compound	symmetry	case	functional	result	expt.
alpha-cristobalite-like carbon dioxide	-	-3.6% biaxial strain parallel to (001)	DFT (r2SCAN)	V/N 7.2 A^3/atom	unstrained CO2 (Pa-3): volume = 14.82 Å³/atom (150 K, diffraction)
NaNdZr2O6	No. 225	pressure: 15 GPa	DFT (PBE)	lattice parameter a 8.053 Å; density ρ 5.668 g/cm³; avg. NN distance r_NN 2.180 Å; minimum distance from Nd to its nearest neighbors 2.847 Å; maximum distance from Nd to its first-shell neighbors 2.847 Å; relative volume change -7.842 %	-